When MgSeO3 [Pnma] is calculated with r²SCAN+rVV10, the volume is 11.2 Å³/atom.
When Sr2InIrO6 [C2/m] is calculated with r2SCAN, the volume is 13.1 Å³/atom.
When EuNi4Cu [#191] is calculated with r2SCAN, the volume is 13.9 Å³/atom.
We ran r2SCAN on NaCo2O3(OH) [#11] (no spin) and found that its volume is 8.5 Å³/atom.
When CdZnCl4 [C2/m] is calculated with r²SCAN+rVV10, the volume is 24.6 Å³/atom.
We ran r2SCAN on ordered Cs0.5Li0.5FeO2 [#4] and found that its volume is 15.8 Å³/atom.
When BaMgGe [#62] is calculated with HSE06, the volume is 28.5 Å³/atom. Experiment gives BaMgGe (P4/nmm) a volume of 28.42 Å³/atom (diffraction).
When PbBr2 [#60] is calculated with HSEsol, the volume is 36.4 Å³/atom. Experiment gives PbBr2 (Pnma) a volume of 30.32 Å³/atom (diffraction).